Simulation summary

trigonal YPd2ZnGa2 [P-3m1] by PET-OMat-S (machine-learned potential) => GH 28.29 GPa, Young's modulus (Voigt–Reuss–Hill average) 77.24 GPa, C11 169.0 GPa, C12 84.93 GPa, C13 65.62 GPa, C33 114.2 GPa
tetragonal Ca5InGa2 [I4/mcm] by PET-MAD-S 1.6 (machine-learned potential) => GH 16.27 GPa, Young's modulus (Voigt–Reuss–Hill average) 41.38 GPa, C11 45.87 GPa, C12 23.16 GPa, C13 23.86 GPa, C33 39.07 GPa
hexagonal Nb3V3GeSi2 [P-62m] by SevenNet-l3i5 (machine-learned potential) => GH 73.92 GPa, Young's modulus (Voigt–Reuss–Hill average) 194.9 GPa, C11 278.6 GPa, C12 141.8 GPa, C13 143.1 GPa, C33 211.3 GPa
hexagonal Zr4ZnGaC2 [P-6m2] by SevenNet-l3i5 (machine-learned potential) => GH 60.57 GPa, Young's modulus (Voigt–Reuss–Hill average) 155.7 GPa, C11 199.7 GPa, C12 83.78 GPa, C13 88.22 GPa, C33 168.0 GPa
Ag2AlBSe4 [I-4] by PBEsol => GH 17.70 GPa, Young's modulus (Voigt–Reuss–Hill average) 49.07 GPa, C11 95.88 GPa, C12 62.90 GPa, C13 61.74 GPa
LiCd2La3Pd3 [Amm2] by PET-OMAD-S (machine-learned potential) => GH 22.28 GPa, Young's modulus (Voigt–Reuss–Hill average) 60.08 GPa, highest Gamma-point phonon wavenumber of the calculated cell 314.4 1/cm, alloy formation enthalpy from the P-62m parent compounds LiLaPd and CdLaPd -8.098 meV/atom, isotropic Poisson ratio (VRH) 0.348, vL (polycrystal) 3.483 km s⁻¹
tetragonal MgSc2Zn [P4/mmm] by PET-OMAD-S (machine-learned potential) => GH 30.89 GPa, Young's modulus (Voigt–Reuss–Hill average) 78.33 GPa, C11 86.07 GPa, C12 44.38 GPa, C13 48.28 GPa, C33 60.29 GPa
cubic NaSr2O6I [Fm-3m] by MACE-MPA-0 (machine-learned potential) => GH 50.19 GPa, Young's modulus (Voigt–Reuss–Hill average) 124.5 GPa, C11 163.9 GPa, C12 37.69 GPa, C44 43.06 GPa, isotropic Poisson ratio (VRH) 0.240
trigonal lithium hexafluorotitanate [P-31m] by SevenNet-0 (machine-learned potential) => GH 31.42 GPa, Young's modulus (Voigt–Reuss–Hill average) 79.36 GPa, C11 92.70 GPa, C12 31.54 GPa, C13 36.14 GPa, C33 111.6 GPa
Ge4Sn4SeS3Te4 [Pm] by PET-OMAD-S (machine-learned potential) => GH 20.69 GPa, Young's modulus (Voigt–Reuss–Hill average) 52.99 GPa, highest Gamma-point phonon wavenumber of the calculated cell 212.4 1/cm, alloy formation enthalpy from the R3m parent compounds GeSnSTe and GeSnSeTe 1.708 meV/atom, isotropic Poisson ratio (VRH) 0.281, vL (polycrystal) 3.378 km s⁻¹
tetragonal LaRhNiGa2 [P4/nmm] by MACE-MPA-0 (machine-learned potential) => GH 27.74 GPa, Young's modulus (Voigt–Reuss–Hill average) 75.16 GPa, C11 134.1 GPa, C12 46.59 GPa, C13 72.62 GPa, C33 126.8 GPa
monoclinic Ti6In6PN2 [C2/m] by PET-OMAD-S (machine-learned potential) => GH 58.30 GPa, Young's modulus (Voigt–Reuss–Hill average) 146.6 GPa, highest Gamma-point phonon wavenumber of the calculated cell 561.6 1/cm, alloy formation enthalpy from the R-3m parent compounds Ti2In2N and Ti2In2P 27.51 meV/atom, isotropic Poisson ratio (VRH) 0.257, vL (polycrystal) 5.173 km s⁻¹
monoclinic CuAg4Au3Al [Cm] by PET-OMat-S (machine-learned potential) => GH 21.68 GPa, Young's modulus (Voigt–Reuss–Hill average) 60.88 GPa, highest Gamma-point phonon wavenumber of the calculated cell 233.6 1/cm, alloy formation enthalpy from the Cm parent compounds Ag4Au4Al and Cu4Ag4Al -18.62 meV/atom, isotropic Poisson ratio (VRH) 0.404, vL (polycrystal) 3.331 km s⁻¹
cubic Ru4Pd4SbAs3 [P-43m] by PET-OMAD-S (machine-learned potential) => GH 58.87 GPa, Young's modulus (Voigt–Reuss–Hill average) 159.4 GPa, highest Gamma-point phonon wavenumber of the calculated cell 266.6 1/cm, alloy formation enthalpy from the F-43m parent compounds RuPdSb and RuPdAs 7.375 meV/atom, isotropic Poisson ratio (VRH) 0.354, vL (polycrystal) 5.102 km s⁻¹
Sc2Hf3ZrZn6 [I4mm] by PET-MAD-S 1.6 (machine-learned potential) => GH 30.25 GPa, Young's modulus (Voigt–Reuss–Hill average) 82.12 GPa, highest Gamma-point phonon wavenumber of the calculated cell 241.7 1/cm, alloy formation enthalpy from the P4/mmm parent compounds ScZr2Zn3 and ScHf2Zn3 0.783 meV/atom, isotropic Poisson ratio (VRH) 0.358, vL (polycrystal) 4.004 km s⁻¹
rhombohedral CoCu2Al [R3m] by EAM (force field) => GH 28.86 GPa, Young's modulus (Voigt–Reuss–Hill average) 78.01 GPa, C11 135.9 GPa, C12 65.34 GPa, C13 54.04 GPa, C33 171.4 GPa
orthorhombic Mg5Rh6Sn [Cmmm] by MACE-MPA-0 (machine-learned potential) => GH 65.01 GPa, Young's modulus (Voigt–Reuss–Hill average) 164.7 GPa, isotropic Poisson ratio (VRH) 0.267, vL (polycrystal) 5.171 km s⁻¹, aggregate shear-wave velocity VS 2.917 km s⁻¹, Debye temperature ΘD from the average sound velocity 387.2 K
monoclinic Hg2Zn2STe3 [Cm] by SevenNet-l3i5 (machine-learned potential) => GH 13.36 GPa, Young's modulus (Voigt–Reuss–Hill average) 35.92 GPa, isotropic Poisson ratio (VRH) 0.345, vL (polycrystal) 2.962 km s⁻¹, aggregate shear-wave velocity VS 1.442 km s⁻¹, Debye temperature ΘD from the average sound velocity 154.2 K
α-quartz germanium(IV) oxide [P3_221] by rigid-ion Morse (force field) => GH 21.37 GPa, Young's modulus (Voigt–Reuss–Hill average) 36.36 GPa, C11 49.17 GPa, C12 -11.53 GPa, C13 -6.75 GPa, C33 36.20 GPa [expt.: C11 68.1 GPa (single crystal, Brillouin scattering), C12 25.1 GPa (single crystal, Brillouin scattering), C13 32 GPa (single crystal, Brillouin scattering), C33 118.8 GPa (single crystal, Brillouin scattering); GeO2 (amorphous): Young's modulus 43.1 GPa; GeO2 (rutile structure, P42/mnm): shear modulus 150.8 GPa (298 K, isotropic average)]
monoclinic Cd2Hg2STe3 [Cm] by PBEsol => GH 14.08 GPa, Young's modulus (Voigt–Reuss–Hill average) 38.20 GPa, isotropic Poisson ratio (VRH) 0.357
HfTaAg [P4/nmm] by PET-OMat-S (machine-learned potential) => GH 56.27 GPa, Young's modulus (Voigt–Reuss–Hill average) 147.6 GPa, C11 178.4 GPa, C12 107.0 GPa, C13 104.9 GPa, C33 181.4 GPa
tetragonal zirconium orthogermanate [P4/nbm] by r2SCAN => GH 87.46 GPa, Young's modulus (Voigt–Reuss–Hill average) 233.8 GPa, isotropic Poisson ratio (VRH) 0.337, vL (polycrystal) 7.632 km s⁻¹, aggregate shear-wave velocity VS 3.786 km s⁻¹, Debye temperature ΘD from the average sound velocity 580.8 K
orthorhombic K2TlCl3 [Immm] by MACE-MPA-0 (machine-learned potential) => GH 8.66 GPa, Young's modulus (Voigt–Reuss–Hill average) 22.33 GPa, isotropic Poisson ratio (VRH) 0.290, vL (polycrystal) 3.030 km s⁻¹, aggregate shear-wave velocity VS 1.649 km s⁻¹, Debye temperature ΘD from the average sound velocity 169.4 K
trigonal ScAl5N6 [P31m] by PBEsol => GH 95.78 GPa, Young's modulus (Voigt–Reuss–Hill average) 245.8 GPa, C11 331.7 GPa, C12 145.2 GPa, C13 121.5 GPa
trigonal MgCd2ZnSe4 [P3m1] by SevenNet-l3i5 (machine-learned potential) => GH 16.03 GPa, Young's modulus (Voigt–Reuss–Hill average) 43.19 GPa, C11 68.88 GPa, C12 37.92 GPa, C13 32.58 GPa, C33 80.17 GPa
Fe5PtPd4 [P4/mmm] by EAM (force field) => GH 56.01 GPa, Young's modulus (Voigt–Reuss–Hill average) 152.3 GPa, C11 278.1 GPa, C12 110.8 GPa, C13 162.6 GPa, C33 202.5 GPa
tetragonal Hf3Zn2Pb [P4/mmm] by MACE-MPA-0 (machine-learned potential) (remark: doubtful: it relaxed to a cell whose proportions differ from the given one's by over 8%) => GH 28.57 GPa, Young's modulus (Voigt–Reuss–Hill average) 78.31 GPa, C11 121.8 GPa, C12 83.72 GPa, C13 91.96 GPa, C33 132.5 GPa
orthorhombic Nb3AsP2 [Fdd2] by MACE-MPA-0 (machine-learned potential) => GH 105.7 GPa, Young's modulus (Voigt–Reuss–Hill average) 270.3 GPa, isotropic Poisson ratio (VRH) 0.278, vL (polycrystal) 6.955 km s⁻¹, aggregate shear-wave velocity VS 3.855 km s⁻¹, Debye temperature ΘD from the average sound velocity 505.6 K
tetragonal Cs2Rb2Cd4SbAs3 [I4mm] by PBEsol => GH 12.76 GPa, Young's modulus (Voigt–Reuss–Hill average) 31.85 GPa, highest Gamma-point phonon wavenumber of the calculated cell 164.4 1/cm, alloy formation enthalpy from the P4mm parent compounds CsRbCd2Sb2 and CsRbCd2As2 9.937 meV/atom, isotropic Poisson ratio (VRH) 0.248, vL (polycrystal) 2.629 km s⁻¹
tetragonal MgAg2Cu [I4/mmm] by PET-MAD-S 1.6 (machine-learned potential) => GH 32.82 GPa, Young's modulus (Voigt–Reuss–Hill average) 87.00 GPa, C11 104.1 GPa, C12 76.11 GPa, C13 71.72 GPa, C33 100.5 GPa
hexagonal BaAl3GaO7 [P6_3] by PBEsol => GH 81.02 GPa, Young's modulus (Voigt–Reuss–Hill average) 207.2 GPa, highest Gamma-point phonon wavenumber of the calculated cell 888.1 1/cm, alloy formation enthalpy from the P63/m parent compounds BaGa4O7 and BaAl4O7 13.34 meV/atom, isotropic Poisson ratio (VRH) 0.279, vL (polycrystal) 7.533 km s⁻¹
Li4Ba2SrCaP4 [C2/m] by SevenNet-0 (machine-learned potential) => GH 19.56 GPa, Young's modulus (Voigt–Reuss–Hill average) 51.31 GPa, highest Gamma-point phonon wavenumber of the calculated cell 372.3 1/cm, alloy formation enthalpy from the P-3m1 parent compounds Li2BaCaP2 and Li2BaSrP2 6.232 meV/atom, isotropic Poisson ratio (VRH) 0.312, vL (polycrystal) 4.649 km s⁻¹